First-principles data

LaPt6Ga4 [P-6m2], Si substituting for Ga (9-fold site), 1 in 12; DFT-r2SCAN; a-axis length: 7.293 angstrom; c: 3.981 angstrom; ⟨d⟩ from the doped site to its 9 NNs: 2.535 angstrom; relative variation of the volume per atom: -0.478 %
Al₂Pt₃Sr [No. 191], Ge(Al), 1 of 12 replaced; DFT-r2SCAN; a-axis length: 5.696 angstrom; c: 3.900 angstrom; ⟨d⟩ from the doped site to its 6 NNs: 2.562 angstrom; relative variation of the volume per atom: 0.110 %
Sn₄AgIr₃Sr₂ [No. 115], Cd(Ag), 1 of 4 replaced; DFT-r2SCAN; a-axis length: 4.592 angstrom; c: 10.93 angstrom; ⟨d⟩ from the doped site to its 4 NNs: 2.779 angstrom; relative variation of the volume per atom: 0.343 %
ordered Hf₀.₂Zr₀.₂Ti₀.₆N [No. 160]; DFT-r2SCAN; a-axis length: 3.092 angstrom; c: 37.83 angstrom
BiHfMg [No. 139]; DFT-r2SCAN; a-axis length: 4.389 angstrom; c: 15.06 angstrom
ScPd2Pb [Fm-3m]; DFT-r2SCAN; a-axis length: 6.648 angstrom; vs measured: a = 6.63 Å (powder X-ray diffraction)
Mo₄ZrY [No. 216]; DFT-r2SCAN; a-axis length: 7.690 angstrom
ilmenite-type VCuO₃ [No. 148], Sr(V), 1 of 8 replaced; DFT-r2SCAN; a-axis length: 5.065 angstrom; c: 13.86 angstrom; ⟨d⟩ from the doped site to its 3 NNs: 2.272 angstrom; relative variation of the volume per atom: 4.120 %
SrH₄N₂ [No. 70], Rb(Sr), 1 of 4 replaced; DFT-r2SCAN; a-axis length: 8.203 angstrom; lattice parameter b: 7.504 angstrom; c: 11.33 angstrom; ⟨d⟩ from the doped site to its 14 NNs: 2.940 angstrom; relative variation of the volume per atom: 6.068 %
hexagonal ZrO, Rh(Zr) (6-fold site), 1 of 18 replaced; DFT-r2SCAN; a-axis length: 5.300 angstrom; c: 3.195 angstrom; ⟨d⟩ from the doped site to its 6 NNs: 2.457 angstrom; relative variation of the volume per atom: 0.652 %
CoNiCuSi [F-43m], Au substituting for Co, 1 in 8; DFT-PBEsol; a-axis length: 5.578 angstrom; ⟨d⟩ from the doped site to its 8 NNs: 2.524 angstrom; relative variation of the volume per atom: 2.811 %
GeBi₂Te₄ [No. 166], Ca(Bi), dopant: Ca, 12.5%; r2SCAN+rVV10; a-axis length: 4.316 angstrom; c: 41.83 angstrom; ⟨d⟩ from the doped site to its 6 NNs: 3.146 angstrom; relative variation of the volume per atom: -1.136 %
ordered In₀.₄Al₀.₆P₀.₂As₀.₈ [No. 119]; DFT-r2SCAN; a-axis length: 4.099 angstrom; c: 29.07 angstrom
HgSn₃Pb₂Te₆ [No. 2]; DFT-r2SCAN; a-axis length: 4.516 angstrom; lattice parameter b: 8.927 angstrom; c: 10.18 angstrom
ordered GaAs₀.₅Sb₀.₅ [No. 8], Be(Ga) (site 8 of 8), 1 of 24 replaced; DFT-PBEsol; a-axis length: 13.73 angstrom; lattice parameter b: 4.139 angstrom; c: 14.37 angstrom; ⟨d⟩ from the doped site to its 4 NNs: 2.352 angstrom; relative variation of the volume per atom: -1.652 %
Zn₂Cd₅Te₇ [No. 160]; DFT-r2SCAN; a-axis length: 4.541 angstrom; c: 78.33 angstrom